{"compound": "Sn₃WS₅Se₃", "space_group": "Pm", "method": "rVV10", "bulk modulus K [GPa]": 33}
{"compound": "L12 Pt3Ti", "space_group": "Pm-3m", "method": "LAK", "volume per atom [A^3/atom]": 15.6, "expt.": "volume 14.80 Å³/atom (diffraction)"}
{"compound": "InZn₂AgS₄", "space_group": "I4̄2m", "method": "HSE06", "electron band mass [m_0]": 0.18}
{"compound": "Li2In2SeS3", "space_group": "C2", "method": "PBEsol", "polycrystalline transverse sound velocity [km/s]": 2.034, "ΘD (elastic) [K]": 237.7}
{"compound": "HgMgRb₂F₆", "space_group": "Fm3̄m", "method": "PBEsol", "formation energy per atom [eV/atom]": -2.63}
{"compound": "GeTiO4", "space_group": "Cc", "method": "PBEsol", "remark": "without LO-TO splitting", "highest optical phonon frequency at Γ [cm^-1]": 1003}
{"compound": "Bi₂ScNaO₆", "space_group": "R3", "system": "under biaxial strain of +1.5% in the (0001) plane", "method": "HSE06", "calculated band-gap energy [eV]": 1.62}
{"compound": "AlCuSTe", "space_group": "Cc", "system": "under biaxial strain of +2% in the (001) plane", "method": "PBEsol", "lowest ω_opt(Γ) (< 0 if imaginary) [cm^-1]": 68.21}